With r²SCAN+U, we obtain for orthorhombic bixbyite dimanganese trioxide a largest atomic moment of 3.43 μB, a magnetisation of 1.76 T and a lead of parallel spins over the best other order of 10 meV per magnetic atom. Experiment gives Mn2O3 (Pbca) an ordered moment of 4.2 μB (for Mn, 2 K, neutron powder diffraction).